formula	space group	case	theory	remark	top optical phonon [cm-1]	measured
GaKSiO4	P6_3	-	SevenNet-l3i5 (machine-learned potential)	without LO-TO splitting	1047	-
ZnCuO2	P3m1	-	SevenNet-l3i5 (machine-learned potential)	without LO-TO splitting	413	-
SnGe	P6_3mc	+1.2% (11-20) biaxial strain	PET-OMAD-S (machine-learned potential)	without LO-TO splitting	221	-
Pt6GeSi2	P-62m	-	PET-OMAD-S (machine-learned potential)	without LO-TO splitting	383	-
Al3SbAs2	P3m1	-	DFT-LDA	without LO-TO splitting	375	-
Sn2SSe	-	2D sheet, uniaxial ε = -1.2% along the shortest lattice translation	DFT (PBE)	without LO-TO splitting	264	-
Sc3AlN4	Pmmm	+0.75% biaxial strain in the (100) plane	r2SCAN meta-GGA	without LO-TO splitting	694	-
HfSiO4 (hafnium orthosilicate)	F-43m	-	DFT (PBEsol)	without LO-TO splitting	1071	HfSiO4 (I41/amd): highest zone-centre phonon 1018 cm⁻¹ (Raman spectroscopy)
InIrK	F-43m	-	SevenNet-0 (machine-learned potential)	without LO-TO splitting	169	-
MoPb2	I4/mmm	-	DFT (PBE)	without LO-TO splitting	140	-
ScSbSe2Te	R3m	-	PET-OMAD-S+D3(BJ) (machine-learned potential)	without LO-TO splitting	265	-
PtCuSb	F-43m	-	r2SCAN meta-GGA	without LO-TO splitting	175	-
CrKP2O7	C2	-	PET-OMat-S (machine-learned potential)	without LO-TO splitting	1084	-
Ca6SrSi	P4/mmm	-	SevenNet-0 (machine-learned potential)	without LO-TO splitting	174	-
ZnCdMgO3	P3m1	+3% strain applied along the [0001] axis	PET-OMAD-S (machine-learned potential)	without LO-TO splitting	569	-
BiAgCl4	C2/m	-	SevenNet-l3i5+D3(BJ) (machine-learned potential)	without LO-TO splitting	240	-
Cd2SeTe	P3m1	+3% biaxial strain in the (0001) plane, other dimensions held	PBE+D3	without LO-TO splitting	162	-
Ti2N2ClBr	Pmm2	-1.5% (001) biaxial strain	DFT-LDA	without LO-TO splitting	716	-
CdSnSSe	-	2D sheet, biaxially strained in plane by -0.8%	DFT (PBEsol)	without LO-TO splitting	264	-
Mn4Pd3Pt2Fe3	P2/m	-	PET-OMat-S (machine-learned potential)	not the ground state; without LO-TO splitting	241	-
LaYO3 (lanthanum yttrium oxide)	P-3m1	+0.5% (10-10) biaxial strain	MACE-MPA-0 (machine-learned potential)	without LO-TO splitting	553	-
Sr3ZnHF7	Amm2	-	SevenNet-0 (machine-learned potential)	without LO-TO splitting	904	-
SnGe3	P-3m1	+1.6% (0001) biaxial strain	PET-OMat-S (machine-learned potential)	without LO-TO splitting	257	-
CoVSi	F-43m	-	DFT (PBEsol)	without LO-TO splitting	373	-